Computed values

- MoMnS4 in #10: rVV10 (remark: doubtful) magnetic moment per atom 0.25 Bohr magnetons per atom
- AlCo7 in #225: PBEsol+SOC magnetic moment per atom 1.26 Bohr magnetons per atom
- VZrSe3Te in #156: DFT-LDA magnetic moment per atom 0.12 Bohr magnetons per atom
- PtNiCr2N in #123: r²SCAN+rVV10 magnetic moment per atom 1.30 Bohr magnetons per atom
- NbV in #227, in the unit cell of TaNb: HSE06 hybrid DFT (remark: doubtful) magnetic moment per atom 0.85 Bohr magnetons per atom
- Mn3Si in #223, in the unit cell of Mo3Si: HSE06 hybrid DFT magnetic moment per atom 2.91 Bohr magnetons per atom
- Sn2TiMg5 in #21: PBEsol+SOC magnetic moment per atom 0.14 Bohr magnetons per atom
- Bi2Mn2Ca in #164: DFT-LDA (remark: not the ground state) magnetic moment per atom 1.80 Bohr magnetons per atom
- Mn2CoIn in P4mm: AM05 magnetic moment per atom 1.40 Bohr magnetons per atom [measured: Mn2CoIn (F-43m): saturation moment per atom = 0.475 μB (polycrystal, 5 K, SQUID)]
- Heusler AlRh2Mn: HISS magnetic moment per atom 1.22 Bohr magnetons per atom
- Au4V in #12: DFT-LDA magnetic moment per atom 0.00 Bohr magnetons per atom [measured: Au4V (I4/m): saturation moment per atom = 0.2 μB (0 K, approximate value, ordered alloy)]
- Mn2MgP2 in #164: HSE06 hybrid DFT magnetic moment per atom 2.00 Bohr magnetons per atom
- RuIr5Mn2V4 in #139: GGA-PBEsol magnetic moment per atom 0.58 Bohr magnetons per atom
- Sr2Mn2SnGe in Imma: r2SCAN meta-GGA (remark: not the ground state) magnetic moment per atom 1.57 Bohr magnetons per atom
- NiCuO2 in #12, (001) in-plane biaxial strain of -1%: DFT-LDA magnetic moment per atom 0.24 Bohr magnetons per atom
- Mn2CoFe3 in #123, P = 10 GPa: DFT-LDA magnetic moment per atom 0.00 Bohr magnetons per atom
- VHf2S3Te3 in #156, in the unit cell of Hf2NbS3Te3: EV93 magnetic moment per atom 0.14 Bohr magnetons per atom
- Pt8NiPd in P4/m: WC magnetic moment per atom 0.16 Bohr magnetons per atom
- Al2NiS4 in #12, in the unit cell of NiGa2S4: BEEF-vdW magnetic moment per atom 0.00 Bohr magnetons per atom
- MnMg4Se2Te3 in #44, in the unit cell of Cd4MnSe2Te3: vdW-DF2 magnetic moment per atom 0.50 Bohr magnetons per atom
- FePbO3 in #221: DFT-LDA magnetic moment per atom 0.68 Bohr magnetons per atom
- Al3Co4W in #139, in the unit cell of WRu4Al3: WC magnetic moment per atom 0.37 Bohr magnetons per atom
- NiFe2Cr in #123, P = 2.5 GPa: LDA (VWN) (remark: doubtful: the run may have ended in a false, metastable or unconverged electronic or spin state) magnetic moment per atom 0.00 Bohr magnetons per atom
- Co2BaF6 in #162, +2.4% strain along the [11-20] axis, no transverse cell relaxation: PBEsol+U magnetic moment per atom 0.67 Bohr magnetons per atom